Calculated properties

[PET-OMat-S (machine-learned potential)] ordered K0.5Na0.5AgC2N2 in P2/m, pressurized to 8 GPa: min. optical phonon freq. at Γ (imag. as negative) = 30.48 cm^-1
[r2SCAN] GeSi3O8 in Pmmm: Debye temperature from elastic wave velocities = 1062 K
[HSE06] Ni2In2Sb in P-3m1: modulus of rigidity (Hill average) = 30.39 GPa, isotropic Young's modulus in the Voigt–Reuss–Hill (VRH) scheme = 82.88 GPa, elastic stiffness coefficient c11 = 142.3 GPa, elastic stiffness coefficient c12 = 85.67 GPa, elastic stiffness coefficient c13 = 76.99 GPa, elastic stiffness coefficient c33 = 146.7 GPa
[r2SCAN] silver metaniobate in P4mm: computed Eg = 1.84 eV [expt.: AgNbO3 (Pbcm): band gap 2.8 eV (polycrystal, UV-vis absorption)]
[r2SCAN-L] Mg2Cu3P in R-3m: computed Eg = 0.00 eV
[HSE06] Ca2Au3Ga in Pmm2: B0 = 59 GPa
[PBEsol] Cd3HgZn2Te6 in P3m1, pressurized to 1 GPa: average volume per atom = 31.4 Å³ per atom
[r2SCAN] LaAgAlSi2 in I4mm: density of states within about 0.2 eV of the Fermi energy = 0.235 states/eV per atom, Drude ħω_p (rms average over x, y and z) = 5.126 eV, intraband plasma energy for polarisation parallel to the basal plane = 5.935 eV, c-axis Drude plasma frequency = 2.894 eV, orientationally averaged ρλ figure of merit = 18.52 10⁻¹⁶ Ω m², ρ0λ within the basal plane = 14.24 10⁻¹⁶ Ω m²